OsGaSr2O6 (space group R-3) was studied in HSE, where its volume equals 11.9 Å³/atom. Within r²SCAN, ZrScAg3Te5 (space group P2_1/m) is found to have a volume of 26.9 Å³/atom. Within r2SCAN+U, CuFeB2O6 (space group R-3) is found to have a bulk modulus of 186 GPa. Within r²SCAN, Mg2Gd2O5 (space group Cmcm) is found to have a density of 6.59 g/cm³, an energy above competing phases of 166 meV/atom and a cohesive energy of 6.08 eV/atom. half-Heusler RuZrSb was studied in r²SCAN, where its density equals 8.29 g/cm³, its energy above competing phases equals 60 meV/atom, its cohesive energy equals 5.51 eV/atom and its states at Fermi level equals 1.32 per eV per atom. Within r2SCANh, PbTa4O11 (space group P2/c) is found to have a formation energy of -2.91 eV/atom. Within r²SCAN, GaSbO4 (gallium antimonate) (space group P-42_1m) is found to have a magnetic moment of 0.00 μB/atom. Within r2SCAN+U, Co2As2O7 (cobalt(II) pyroarsenate) (space group Cc) (remark: the crystal is unstable) is found to have an energy to give off O2 of 2.77 eV per molecule. Ni2Se3 (space group P6_3/mmc) was studied in r2SCAN+rVV10, where its formation energy equals -0.30 eV/atom. Fe2Mn2Cd3Li5Rb7Se14 (space group C2) was studied in HSE, where its computed band gap equals 2.39 eV. RhMn3N (space group Amm2) was studied in r²SCAN, where its formation energy equals -0.33 eV/atom. Within r²SCAN, Ca7B2 (space group P31m) (remark: the magnetic order is undecided) is found to have a magnetic moment of 0.02 μB/atom. Within r2SCAN+rVV10, AuRuF7 (space group P21/c) is found to have a largest atomic moment of 1.50 μB, a magnetisation of 0.00 T and a lead of parallel spins over the best other order of -22 meV per magnetic atom. Within r2SCAN+U+rVV10, Cu2O5Se (space group P4_12_12) is found to have a formation energy of -0.73 eV/atom. MgS (magnesium monosulfide) (space group I4cm) was studied in r²SCAN, where its density equals 1.84 g/cm³ and its cohesive energy equals 3.91 eV/atom. As measured, MgS (Fm-3m) has a cohesive energy of 4.04 eV per atom (with the zero-point energy taken out). As measured, MgS (cubic, Fm-3m) has a density of 2.68 g/cm³ (theoretical density). Within r²SCAN, Sr2Th4H13 (space group P4mm) is found to have a shear modulus of 25 GPa and a Young's modulus of 67 GPa. Os2Pb3O8 (space group P2/m) was studied in HSE, where its computed band gap equals 1.64 eV. SrB2O3F2 (space group P321) was studied in G0W0 with the Bethe-Salpeter equation (from r2SCAN) (remark: estimated for the indirect exciton, with the direct one at 9.90 eV), where its computed optical gap by G0W0 and the Bethe-Salpeter equation equals 9.70 eV. Within r²SCAN, CaNi2 (space group I41/amd) is found to have a volume of 17.7 Å³/atom. Within r2SCAN+rVV10, Si2Se3 (space group P-1) is found to have a formation energy of -0.45 eV/atom. Tl4Sb4TeS7 (space group P1) was studied in G0W0 with spin-orbit coupling, where its computed band gap equals 0.72 eV. Within r2SCAN+U, MoCoNi2O6 (space group P-1) is found to have a density of 5.99 g/cm³ and an energy above competing phases of 57 meV/atom. Within r²SCAN, Sc3CuO6 (space group P-1) is found to have a computed least direct gap of 0.54 eV. Within HSE, Ruddlesden–Popper V2Sr3O7 is found to have a largest atomic moment of 0.75 μB, a magnetisation of 0.00 T and a lead of parallel spins over the best other order of -53 meV per magnetic atom.